DFT results

r²SCAN gives Li₄BN₂Cl [P4/mmm, tetragonal] a volume of 13.2 A^3/atom. r2SCAN+rVV10 gives Gd₂SnS₂I₄ [C2/m, monoclinic] a volume of 34.1 A^3/atom. r²SCAN gives wurtz-kesterite Cu₂ZnGeO₄ a volume of 11.8 A^3/atom. r²SCAN gives the Ru-Ga-Al compound RuGaAl [I4mm, tetragonal] a volume of 13.8 A^3/atom. r²SCAN predicts that rock-salt scandium monophosphide has a volume of 18.8 A^3/atom. Measurements on ScP (Fm-3m) find a volume of 18.74 Å³/atom (diffraction). r²SCAN predicts that Ti₂CP [P6₃/mmc, hexagonal] has a volume of 12.6 A^3/atom. r²SCAN gives the Na-Tm-Pb compound NaTmPb₂ [I4/mmm, tetragonal] a volume of 26.8 A^3/atom. GGA-PBE gives LiBH4 [P3m1] a volume of 13.0 A^3/atom. r²SCAN gives the Ra-Ag-Tl compound RaAg₂Tl [Pmma, orthorhombic] a volume of 29.1 A^3/atom. r2SCAN+rVV10 gives Bi2SnTe4 [R-3m] a volume of 34.1 A^3/atom. rev-vdW-DF2 gives Tl₂MgCl₂ (thallium magnesium chloride) [R3̄m, rhombohedral] a volume of 27.8 A^3/atom. rev-vdW-DF2 predicts that AgAlP₂S₆ [C2, monoclinic] has a volume of 20.3 A^3/atom. HSE gives NaLu(SeO₄)₂ [C2/m, monoclinic] a volume of 15.7 A^3/atom. GGA-PBEsol gives Mg3Ir2H7 [C2/m] a volume of 8.8 A^3/atom. r2SCAN+rVV10 gives BaNb₄O₆ (barium niobium oxide) [P4/mmm, tetragonal] a volume of 13.0 A^3/atom. vdW-DF3-opt2 predicts that RbIrP (rubidium iridium phosphide) [P4/nmm, tetragonal] has a volume of 28.1 A^3/atom. r2SCAN+rVV10 gives MgHg2F4 [I4mm] a volume of 18.0 A^3/atom. r2SCAN+rVV10 predicts that CaCd₂As₂ (calcium cadmium arsenide) [P3̄m1, trigonal] has a volume of 23.8 A^3/atom. Experiment gives it a volume of 23.99 Å³/atom (diffraction). r²SCAN gives zinc-blende BeS [F-43m] a volume of 14.5 A^3/atom. r²SCAN gives La3BiN [Pm-3m] a volume of 26.8 A^3/atom. r2SCAN+U gives β-Li2TiO3 [C2/c] a volume of 8.8 A^3/atom. Experiment gives it a volume of 8.86 Å³/atom (diffraction). r²SCAN gives CsIF [I4/mmm, tetragonal] a volume of 34.5 A^3/atom. r²SCAN predicts that Li2(BF4)(BH4) [P-4] has a volume of 10.7 A^3/atom. r²SCAN gives ZrOsH6 [F-43m] a volume of 8.5 A^3/atom.